First-principles data

[PBE] TiSiC2 (space group P3m1), +1% uniaxial strain along [0001]: volume per atom = 11.9 Å^3/atom
[PET-OMat-S (machine-learned potential)] V2HfSi (space group Fm-3m) (remark: without LO-TO splitting): ω_max(Γ) = 295 cm-1
[PBE+U] orthorhombic MnScLi2F7 (space group Imma): maximum site-projected spin moment = 4.670 μB
[PBEsol] zinc-blende ZnSe (space group F-43m) (remark: without LO-TO splitting): ω_max(Γ) = 209 cm-1 [observed: highest zone-centre phonon 205 cm⁻¹ (zinc blende, powder, 300 K, Raman scattering)]